Computed values

With PET-OMAD-S (machine-learned potential), we obtain for CdZn4Te5 (R-3m, #166) a single-crystal elastic constant C44 of 31.87 GPa, a ν_VRH of 0.347, a polycrystalline longitudinal sound velocity of 3.384 km s⁻¹, an isotropic aggregate VS of 1.637 km s⁻¹ and a Debye temperature ΘD from the average sound velocity of 191.3 K. Calculations on BaFeSeO6 (C2, #5) (up-up-down-down spin configuration) with HSE06 yield a magnetic moment per atom of 0.00 μ_B/atom. Calculations on TiRhCoZn (F-43m, #216) with PBEsol yield a V/N of 12.7 Å³/atom. Calculations on C22H12S4 (P-1) (at 2 GPa) with HSE06+D3 yield a lattice parameter a of 5.745 Å, a cell parameter along the b axis of 7.482 Å, a c of 17.83 Å, a theoretical density of 1.776 g cm⁻³, a nearest-neighbor distance averaged over all atoms of 1.228 Å and a shortest S nearest-neighbour distance of 1.725 Å. In experiments on C22H12S4 (P-1), a = 5.929, b = 7.85, c = 18.07 Å (single crystal, 93.2 K, single-crystal X-ray diffraction, on the paper's own axes). Calculations on CrCo (Pm-3m, #221) (keeping the CrAl lattice) with PBEsol yield a nearest-neighbor distance averaged over all atoms of 2.612 Å and a mean distance between the cobalt site and the 8 closest atoms of 2.612 Å. With rev-vdW-DF2, we obtain for W3MoS8 (Imm2, #44) (-1% (010) biaxial strain) a V/N of 17.7 Å³/atom. With PET-OMat-S (machine-learned potential), we obtain for Rh2CoGe (I4/mmm, #139) a B0 of 181 GPa. Calculations on Ba3CaSn2O8 (P-3m1, #164) with rigid-ion Morse (force field) yield a B0 of 62 GPa.